Simulation summary

TlSi2P3 [P-4m2]; HSE; calculated energy gap: 0.00 eV
CdGa2Se2S2 [Fmm2]; HSE06+D3; calculated energy gap: 2.03 eV [lab value: CdGa2Se2S2 (phase not stated): band gap 2.67 eV (300 K, direct, absorption)]
LuYIr2 [Fm-3m]; r²SCAN; calculated energy gap: 0.00 eV
rock-salt MnO; r2SCANh; calculated energy gap: 2.73 eV [lab value: band gap 3.6 eV]